How well do first-principles methods describe YbZn2As2 (P-3m1)?

Lattice constant a: calculated: r²SCAN 4.155 Å | expt.: 4.16 Å (powder, Guinier X-ray diffraction)
Lattice constant c: calculated: r²SCAN 6.815 Å | expt.: 6.961 Å (powder, Guinier X-ray diffraction)